Computed values

Formula	Space group	Theory	Result	lab value
Ba2AuO4	No. 139	MACE-MPA-0 (machine-learned potential)	elastic stiffness coefficient c44 28.28 GPa; Voigt-Reuss-Hill Poisson ratio ν_VRH 0.293; longitudinal wave velocity of the polycrystalline aggregate 3.948 km/s; shear sound speed (polycrystalline) 2.137 km/s; Debye temperature (elastic) 275.2 K	-
tetragonal KN3	-	DFT-LDA	elastic stiffness coefficient c44 14.52 GPa; Voigt-Reuss-Hill Poisson ratio ν_VRH 0.291; longitudinal wave velocity of the polycrystalline aggregate 5.029 km/s; shear sound speed (polycrystalline) 2.729 km/s; Debye temperature (elastic) 370.4 K	C44 8.8 GPa (ultrasonic)
MgCdZn2O4	No. 119	MACE-MPA-0 (machine-learned potential)	elastic stiffness coefficient c44 71.93 GPa; Voigt-Reuss-Hill Poisson ratio ν_VRH 0.322; longitudinal wave velocity of the polycrystalline aggregate 6.051 km/s; shear sound speed (polycrystalline) 3.104 km/s; Debye temperature (elastic) 464.9 K	-
Ta4NbW5	No. 123	PET-MAD-S 1.6 (machine-learned potential)	elastic stiffness coefficient c44 64.19 GPa; Voigt-Reuss-Hill Poisson ratio ν_VRH 0.355; longitudinal wave velocity of the polycrystalline aggregate 3.888 km/s; shear sound speed (polycrystalline) 1.845 km/s; Debye temperature (elastic) 240.9 K	-
LaRhGa	P4/nmm	PET-MAD-S 1.6 (machine-learned potential)	elastic stiffness coefficient c44 22.93 GPa; Voigt-Reuss-Hill Poisson ratio ν_VRH 0.266; longitudinal wave velocity of the polycrystalline aggregate 3.381 km/s; shear sound speed (polycrystalline) 1.909 km/s; Debye temperature (elastic) 223.0 K	-
Fr2KCl3	No. 164	PET-MAD-S 1.6 (machine-learned potential)	elastic stiffness coefficient c44 8.30 GPa; frequency of the highest optical mode at Γ in the computed cell 162.7 1/cm; Voigt-Reuss-Hill Poisson ratio ν_VRH 0.317; longitudinal wave velocity of the polycrystalline aggregate 2.336 km/s; shear sound speed (polycrystalline) 1.210 km/s; Debye temperature (elastic) 118.1 K	-
RbLi2F3	No. 139	PET-MAD-S 1.6 (machine-learned potential)	elastic stiffness coefficient c44 20.96 GPa; Voigt-Reuss-Hill Poisson ratio ν_VRH 0.317	-
CaZn7O8	No. 156	MACE-MPA-0 (machine-learned potential)	elastic stiffness coefficient c44 30.14 GPa; Voigt-Reuss-Hill Poisson ratio ν_VRH 0.373	-
In2Ga3AsSb4	No. 160	DFT (PBEsol)	elastic stiffness coefficient c44 23.67 GPa; Voigt-Reuss-Hill Poisson ratio ν_VRH 0.276; empirically estimated Vickers hardness 3.958 GPa; longitudinal wave velocity of the polycrystalline aggregate 3.888 km/s; shear sound speed (polycrystalline) 2.163 km/s; Debye temperature (elastic) 231.7 K	-
KNa2YBr6	R3	PET-MAD-S 1.6 (machine-learned potential)	elastic stiffness coefficient c44 7.97 GPa; frequency of the highest optical mode at Γ in the computed cell 197.4 1/cm; Voigt-Reuss-Hill Poisson ratio ν_VRH 0.328; longitudinal wave velocity of the polycrystalline aggregate 2.748 km/s; shear sound speed (polycrystalline) 1.389 km/s; Debye temperature (elastic) 144.2 K	-
Zr2Ni4InGa	No. 164	MACE-MPA-0 (machine-learned potential)	elastic stiffness coefficient c44 60.59 GPa; Voigt-Reuss-Hill Poisson ratio ν_VRH 0.313; longitudinal wave velocity of the polycrystalline aggregate 5.352 km/s; shear sound speed (polycrystalline) 2.791 km/s; Debye temperature (elastic) 372.8 K	-
MgCu2I4	No. 121	r2SCAN meta-GGA	elastic stiffness coefficient c44 13.89 GPa; Voigt-Reuss-Hill Poisson ratio ν_VRH 0.281; longitudinal wave velocity of the polycrystalline aggregate 2.690 km/s; shear sound speed (polycrystalline) 1.485 km/s; Debye temperature (elastic) 154.2 K	-
YSc4	No. 87	PET-OMAD-S (machine-learned potential)	elastic stiffness coefficient c44 30.45 GPa; Voigt-Reuss-Hill Poisson ratio ν_VRH 0.278; longitudinal wave velocity of the polycrystalline aggregate 4.646 km/s; shear sound speed (polycrystalline) 2.579 km/s; Debye temperature (elastic) 292.9 K	-
CdBiO3	R3	DFT-LDA	elastic stiffness coefficient c44 31.20 GPa; Voigt-Reuss-Hill Poisson ratio ν_VRH 0.359; longitudinal wave velocity of the polycrystalline aggregate 4.373 km/s; shear sound speed (polycrystalline) 2.053 km/s; Debye temperature (elastic) 284.4 K	-
YNiSn	No. 189	PET-OMat-S (machine-learned potential)	elastic stiffness coefficient c44 64.07 GPa; Voigt-Reuss-Hill Poisson ratio ν_VRH 0.283; longitudinal wave velocity of the polycrystalline aggregate 4.597 km/s; shear sound speed (polycrystalline) 2.528 km/s; Debye temperature (elastic) 308.6 K	-
HgPo	No. 152	DFT (PBEsol)	elastic stiffness coefficient c44 14.97 GPa; Voigt-Reuss-Hill Poisson ratio ν_VRH 0.297; longitudinal wave velocity of the polycrystalline aggregate 1.995 km/s; shear sound speed (polycrystalline) 1.073 km/s; Debye temperature (elastic) 112.5 K	-